MS-B86bl run on UCu2As2 in P-3m1, gold incorporated on the copper sublattice (Au(Cu)), 1 in 12 finished: average DOS within approximately ±0.4 eV of the Fermi level = 0.727 states/eV per atom, electron spin polarization in an energy window around EF = 89.49 %, net spin magnetization integrated over the cell = 12 μ_B, highest spin magnetic moment among all atomic sites = 2.030 μ_B
DFT-HSE06 run on Ca4In2O in I41/amd, (001) surface, 20.5 Å film finished: calculated band-gap energy = 0.0 eV
DFT-r2SCAN run on TiCoGa2 in Cmcm, (001) surface, 9.2 Å film finished: specific surface energy = 1.9 J m⁻²
CHGNet 0.3.0 (machine-learned potential) run on NiBiO4 in I41md finished: second-order elastic constant C44 = 28.10 GPa, νH = 0.363, speed of sound (longitudinal, polycrystalline) = 4.150 km/s, transverse elastic wave velocity in the polycrystal = 1.926 km/s, Debye temperature derived from elastic moduli = 279.2 K
DFT-r2SCAN run on Cu4Cd2Si2Te3Se5 in Cm finished: calculated band-gap energy = 0.0 eV
DD-r2SCANH run on scheelite LuVO4, strontium incorporated on the lutetium sublattice (Sr(Lu)), 1 in 4 finished: calculated widest band gap in the vicinity of the Fermi level = 3.496 eV, calculated highest occupied to lowest unoccupied eigenvalue gap = 0.864 eV, net spin magnetization integrated over the cell = 1 μ_B, highest spin magnetic moment among all atomic sites = 0.342 μ_B; vs measured: undoped LuVO4 (I41/amd): band gap = 3.76 eV (optical absorption)
PET-OMat-S (machine-learned potential) run on La2PtAs2 in P63/mmc, (10-10) surface, 15.0 Å film finished: specific surface energy = 1.1 J m⁻²
DFT-HSE06 run on CsAlSe2 in Ama2, (110) surface, 11.0 Å film finished: calculated direct gap Eg,dir = 3.228 eV